Calculated properties

SrCP$_{2}$ [#166] | PET-OMAD-S (machine-learned potential) | enthalpy of formation: -0.01 eV per atom
zinc-blende ZnO, strained +2.25% in shear between [001] and [110] | PBEsol (remark: without LO-TO splitting) | maximum zone-center phonon frequency (no LO-TO splitting): 386 cm-1; vs observed: ZnO (P63mc): highest zone-centre phonon 552 cm⁻¹ (the silent B1 mode, at 10 K, by inelastic neutron scattering, on a single crystal)
LiAg$_{2}$SO$_{4}$F [#111] | MS-B86bl | hole conductivity effective mass (directional harmonic mean): 1.329 m0
Hf$_{2}$Pt$_{3}$ [#139] | LDA | volume: 16.9 Å³/atom
SrCu$_{2}$O$_{2}$ [#141], +1.5% (001) biaxial strain, out-of-plane dimension fixed | PET-OMAD-S (machine-learned potential) | elastic strain energy: 2.632 meV atom⁻¹ | half-trace of the in-plane stress tensor (compression negative): 1.914 GPa
ordered LiGaSe$_{0.5}$S$_{1.5}$ [#5] | r²SCAN | effective mass of electrons: 0.35 m0
ZrSSe [#156], under biaxial strain of +1% in the (0001) plane | PBEsol on HSE06 bands with spin–orbit coupling | electron mobility averaged over all directions at 300 K: 24.06 cm²/(V s) | mean electron mobility in the plane of strain at 300 K: 30.50 cm²/(V s) | cross-plane electron mobility (normal to the strained plane, 300 K): 11.17 cm²/(V s) | direction-averaged hole drift mobility at 300 K: 37.14 cm²/(V s) | mean in-plane hole mobility at 300 K (plane of strain): 28.61 cm²/(V s) | μ$_{p}$ normal to the strained plane at 300 K: 54.21 cm²/(V s)
KBrCl$_{2}$ [#194] | PBEsol | average high-frequency dielectric constant: 2.624 | direction-averaged n(0): 1.620 | birefringence (n$_{e}$ − n$_{o}$): 0.567
PbCd$_{3}$Se$_{3}$Te [#25], +3% (010) biaxial strain, out-of-plane dimension fixed | r²SCAN (remark: without LO-TO splitting) | maximum zone-center phonon frequency (no LO-TO splitting): 161 cm-1
MgGeN$_{2}$ (magnesium germanium nitride) [#160], [0001] axis strained uniaxially by -0.5% | rev-vdW-DF2 (remark: doubtful: the gap is so narrow that the bands may be crossed or inverted) | calculated energy band gap: 0.14 eV; vs observed: MgGeN2 (Pna21): band gap 4.28 eV (film, optical transmittance)
Hf$_{4}$GeC$_{3}$ [#221] | LDA | longitudinal acoustic velocity (polycrystalline average): 5.747 km s⁻¹ | S-wave velocity of the polycrystalline material: 3.422 km s⁻¹ | elastic Debye temperature θ$_{D}$: 470.8 K
W$_{3}$VC$_{2}$Si$_{2}$ [#156] | PBEsol | density: 11.54 g/cm^3 | mean nearest-neighbour distance: 2.214 Å | a-axis length: 3.063 Å | cell parameter along the c axis: 12.10 Å | ⟨d$_{NN}$⟩ (V site, 3-fold coordination): 2.044 Å